DFT results

compound	symmetry	method	volume [Å^3/atom]	experiment
Ca2GaBiAs	P21/m	r2SCAN+rVV10	28.3	-
Ga2AgTi	P4/mmm	r2SCAN meta-GGA	15.9	-
BiP3O9	P21/c	r2SCAN meta-GGA	13.2	volume 13.07 Å³/atom (diffraction)
FeCuCsF6	P1	r2SCAN+U	15.6	-
C6H6AgNO2	P21/c	r2SCAN+rVV10	9.7	volume 10.20 Å³/atom (150 K, diffraction)
Ni8Ga2Sb	C2/m	r2SCAN meta-GGA	11.8	-
Pd2ScLa	P4/mmm	r2SCAN meta-GGA	21.0	-
AlZr2Si	Pmmn	r2SCAN meta-GGA	18.8	-